orthorhombic TiSiO4 (Cmmm, orthorhombic); AM05 (remark: without LO-TO splitting); top zone-centre optical mode: 853 cm-1
Co4PdCu (P-6); EAM (force field) (remark: without LO-TO splitting); top zone-centre optical mode: 291 cm-1
tetragonal CuTl5 (P4/mmm, tetragonal); SevenNet-0 (machine-learned potential) (remark: without LO-TO splitting); top zone-centre optical mode: 61 cm-1
ZrPt2Sn (P42/mmc); DFT (PBEsol) (remark: without LO-TO splitting); top zone-centre optical mode: 244 cm-1
orthorhombic TiTaMo5 (Fmm2, orthorhombic); EAM (force field) (remark: without LO-TO splitting); top zone-centre optical mode: 284 cm-1
Pb3Y2MoO9 (P-3m1); PET-OMat-S (machine-learned potential) (remark: without LO-TO splitting); top zone-centre optical mode: 808 cm-1
orthorhombic Hf3AlP (Cmcm, orthorhombic); PET-OMat-S (machine-learned potential) (remark: without LO-TO splitting); top zone-centre optical mode: 441 cm-1
cristobalite-like GeSe2 (I-42d); DFT (PBEsol) (remark: without LO-TO splitting); top zone-centre optical mode: 290 cm-1
CaPtPd2 (P4/mmm); PET-OMat-S (machine-learned potential) (remark: without LO-TO splitting); top zone-centre optical mode: 229 cm-1
C10H8Br2Fe (P21), at 4 GPa; r2SCAN+D3(BJ) (remark: without LO-TO splitting); top zone-centre optical mode: 3290 cm-1 [measured: C10H8Br2Fe (P21) at ambient pressure: highest zone-centre phonon 3110 cm⁻¹ (powder, 295 K, FTIR in KBr pellet)]
monoclinic C4HClN2S2 (P21/c, monoclinic), at 0.5 gigapascals; PET-OMat-S+D3(BJ) (machine-learned potential) (remark: without LO-TO splitting); top zone-centre optical mode: 3107 cm-1
tetragonal Rh3Ni3Cu2Al8 (P4/mmm, tetragonal); DFT (PBEsol) (remark: without LO-TO splitting); top zone-centre optical mode: 387 cm-1
orthorhombic In2GaAlSb4 (Amm2, orthorhombic), (001) in-plane biaxial strain of +1%, no out-of-plane cell relaxation; DFT (PBEsol) (remark: without LO-TO splitting); top zone-centre optical mode: 290 cm-1
rhombohedral Mg4Pt2PdAu (R-3m, rhombohedral); PET-OMat-S (machine-learned potential) (remark: without LO-TO splitting); top zone-centre optical mode: 288 cm-1
orthorhombic CsKZnPb (Ama2, orthorhombic); DFT (PBEsol) (remark: without LO-TO splitting); top zone-centre optical mode: 206 cm-1
La12Ga3Al (P4/mmm); PET-OMat-S (machine-learned potential) (remark: without LO-TO splitting); top zone-centre optical mode: 160 cm-1